Calculated properties

Re2IrB6 (#59)
functional: r2SCAN
calculated band gap: 0.0 eV

CuHg3GaTe5 (#20)
functional: HSE06
calculated band gap: 0.4 eV

YBeAl (P-6m2)
functional: PBEsol
calculated band gap: 0.0 eV

MgMnS2 (#31)
functional: HSE06
calculated band gap: 3.7 eV

YRhPdSb (#129)
functional: r2SCAN
calculated band gap: 0.0 eV

Li2BaSnS4 (#121)
functional: HSE06
calculated band gap: 3.6 eV
measured: band gap = 3.07 eV (tetragonal)

Cs2Na3InO4 (P21/c)
functional: HSE06
calculated band gap: 3.7 eV

Be2SeS (#31)
functional: r2SCAN+rVV10
calculated band gap: 3.0 eV

Rb2Sn2O3 (I213)
functional: evGW0
calculated band gap: 3.0 eV

α-NbO2 (I41/a)
functional: HSE06
calculated band gap: 1.5 eV
measured: band gap = 0.88 eV

Mg3Al4C4S (#194)
functional: HSE06
calculated band gap: 1.6 eV

Sr3GeO5 (P4/ncc)
functional: r2SCAN
calculated band gap: 3.7 eV

KGeSb (#166)
functional: HSE06
calculated band gap: 0.8 eV

IrGe (#62)
functional: r2SCAN
calculated band gap: 0.0 eV
measured: band gap = 0 eV (a metal, no gap)

Mg2Ti3O8 (C2/m)
functional: r2SCANh
calculated band gap: 3.9 eV

Hf2ZrO6 (#87)
functional: r2SCAN0
calculated band gap: 7.4 eV

K2Cu3O2I (R-3m)
functional: r2SCAN
calculated band gap: 1.9 eV

LiSi3B2 (Cm)
functional: r2SCAN
calculated band gap: 0.0 eV

SrCN2 (strontium cyanamide) (#12)
functional: r2SCANh
calculated band gap: 4.8 eV

Lu3Au3Bi4 (#220)
functional: HSE06
calculated band gap: 0.5 eV

ZrAl8C7 (#166)
functional: HSE06
calculated band gap: 0.4 eV

SrLaZrTaO4N2 (#4)
functional: HSE06
calculated band gap: 3.1 eV

ThMgAsN (#166)
functional: HSE06
calculated band gap: 2.0 eV

LiBaMgGaGeN4 (P2/m)
functional: HSE06
calculated band gap: 2.5 eV

Mo3O4 (#176)
functional: r2SCAN
calculated band gap: 0.0 eV

CrVO4 (chromium vanadate) (#65)
functional: r2SCAN
calculated band gap: 0.0 eV
measured: CrVO4 (phase II): band gap = 2.6 eV

Sb4Te3 (#166)
functional: rev-vdW-DF2
calculated band gap: 0.0 eV

Zn2Sb3As (#14)
functional: HSE06
calculated band gap: 0.9 eV

Ba2LaAg5Se6 (#12)
functional: r2SCAN+rVV10
calculated band gap: 1.5 eV

wurtzstannite silver zinc tin sulfide
functional: r2SCAN
calculated band gap: 0.8 eV

MnNbBO5 (P-1)
functional: r2SCAN+U
calculated band gap: 2.0 eV

Ca3CdO4 (#139)
functional: DD-r2SCANH with spin-orbit coupling
calculated band gap: 4.4 eV